Crystal & Space group & System & Functional & Volume per atom [Å³/atom] & experiment \\
\hline
BiSb3Se2Te3S & Cm & - & revPBE+D3(BJ) & 28 & - \\
CaCO₃ (calcium carbonate) & Pnma, No. 62 & -2% axial strain in the [001] direction & PBE & 13 & unstrained CaCO3 (Pnma): volume 11.35 Å³/atom (diffraction) \\
Sn₃Si₄C₃Ge₄ & R3m, No. 160 & under an applied pressure of 2 GPa & rVV10 & 19 & - \\
Mo₅RuAl₂ & P4̄m2, No. 115 & -1.6% (110) biaxial strain & PBEsol & 14 & - \\
AgSnFe₂F₉ & C2/c, No. 15 & - & PBE+U & 14 & - \\
TaNbN2 & P-6m2 & - & PBE & 11 & - \\
CrWN₂ & P3m1, No. 156 & P3m1-ordered, unlike-pair fraction 6% & MACE-MPA-0 (machine-learned potential) & 9 & - \\
ordered Mg₀.₅Zn₀.₅O & P4/mmm, No. 123 & +3% (001) biaxial strain & PET-OMAD-S (machine-learned potential) & 10 & - \\
B₄AlP₄As & Imm2, No. 44 & - & MACE-MPA-0 (machine-learned potential) & 14 & - \\
cubic potassium tantalate & - & +1% (001) biaxial strain & SevenNet-l3i5 (machine-learned potential) & 13 & unstrained KTaO3 (Pm-3m): volume 12.69 Å³/atom (298 K, diffraction) \\
BAl₂N₃ & P3m1, No. 156 & under an applied pressure of 9 GPa & PBEsol & 9 & - \\
TaVS5 & Pm & at 6 GPa & PBEsol & 17 & - \\
LaAgOTe & P3m1, No. 156 & - & r²SCAN+D3(BJ)-ATM & 26 & - \\
α-titanium & - & +2.25% axial strain in the [0001] direction & r2SCAN & 17 & unstrained Ti (P63/mmc): volume 17.66 Å³/atom (diffraction) \\
rock-salt sodium fluoride & - & - & vdW-DF-cx & 13 & volume 12.44 Å³/atom (303 K, diffraction) \\
YbC₆ & P6₃/mmc, No. 194 & -1.5% (0001) biaxial strain & PBEsol & 10 & - \\